DFT results

Crystal, Space group, Case, Method, Computed band gap [eV], measured
C49 HfSi2, -, at 16 GPa, HSE, 0.00, "HfSi2 (Cmcm) at ambient pressure: band gap 0 eV (metallic, no gap)"
rhombohedral Cu, R-3m, -, HSE, 0.00, "Cu (Fm-3m): band gap 0 eV (a metal, no gap)"
trigonal MoSeTe, P3m1, -, HSE, 0.00, -
GaCl2I, P-1, at 2 GPa, rVV10, 2.39, -
KAg2SbSe4, I-42m, +1% biaxial strain in the (100) plane, HISS, 1.58, -
tetragonal TaMoIr2, I-4m2, -, rev-vdW-DF2, 0.00, -
tetragonal Mg2ZnO3, P4/nmm, [100] axis strained uniaxially by -1.5%, AM05, 2.42, -
ScNiZn4, P-6m2, -, HSE12s, 0.00, -
triclinic AlPS2TeSe, P1, -, r²SCAN, 1.43, -
orthorhombic CaPtO3, Cmcm, -, HSE, 3.09, -
monoclinic RuPSe, P21/c, at 3 GPa, N12-SX, 0.92, -
tetragonal AgIn3Sb2Te2, P-4m2, -, HSE, 0.44, -
monoclinic BaCaAg4S4, C2/m, -, HSE, 1.72, -
orthorhombic In3AlP4, Pmm2, using the In3AlAs4 cell parameters, GW (G₀W₀@HSE06), 1.30, "In3AlP4 (alloy, P63mc): band gap 2.05 eV (nanostructure, 300 K, cathodoluminescence)"
monoclinic Al3GaO6, Cm, -, GGA-PBEsol, 3.81, "Al3GaO6 (alloy, R-3c): band gap 7.88 eV (film, XPS energy-loss onset)"
monoclinic BaAg2SiS2Te2, C2, "(001) biaxial strain, ε = +0.8%", r²SCAN, 1.10, -
tetragonal Ti3Ag4, I4/mmm, -, HSE, 0.00, -
orthorhombic Rb2AuCl, Cmcm, "+2.4% strain along [010], no Poisson relaxation", HSE, 0.72, -
rhombohedral Nb2TiMo4, R3m, -, GGA-PBEsol, 0.00, -
Rb2K3AgO2Te, Pmm2, -, HSE, 2.57, -
Y4Zr, I4/m, -, r2SCAN+D3(BJ)+SOC, 0.00, -
tetragonal Au2BrI, P-421m, [110] axis strained uniaxially by +1%, GW (G₀W₀@HSE06), 2.60, -
trigonal Zr2SSe2Te, P3m1, -, r2SCAN+D3(BJ), 0.00, -
KNa3S2, P-4m2, -, LDA, 2.16, -